Q: What does LAK give for zinc blende MgTe (uniaxially strained by +2% along [001])?
A: The volume per atom is 34.8 A^3/atom.
Measurements on unstrained MgTe (P63mc) find a volume of 33.00 Å³/atom (diffraction).

Task: estimate the rev-vdW-DF2 result for Ca2HfZrP4 [P2/m].
Answer: volume per atom 20.9 A^3/atom

Q: What does DFT-PBEsol give for trigonal Cd2 Mg1 O3 [P-3m1]?
A: The volume per atom is 11.8 A^3/atom.

Q: What does hybrid DFT (HSE06) give for orthorhombic Ni2 Sc2 Sn1 [Cmmm]?
A: The volume per atom is 17.3 A^3/atom.
As measured, Ni2 Sc2 Sn1 (P4/mbm) has a volume of 17.00 Å³/atom (diffraction).

Q: What does hybrid DFT (HSE06) give for orthorhombic As1 Bi1 O4 [Pbcn]?
A: The volume per atom is 13.1 A^3/atom.
Experimentally, As1 Bi1 O4 (P21/c) has a volume of 13.35 Å³/atom (diffraction).

Task: estimate the DFT (r2SCAN) result for RuNi2Al3 [P4/mmm].
Answer: volume per atom 12.3 A^3/atom

Task: estimate the MACE-MPA-0 (machine-learned potential) result for tetragonal B1 Mn2 [I4/mcm] (biaxially strained by -1% in the (100) plane).
Answer: volume per atom 8.7 A^3/atom
As measured, unstrained B1 Mn2 (I4/mcm) has a volume of 9.29 Å³/atom (diffraction).

Task: estimate the rMS-RPBEl result for rhombohedral C1 Ga1 W2 [R3m] (biaxially strained by +1.2% in the (0001) plane).
Answer: volume per atom 13.2 A^3/atom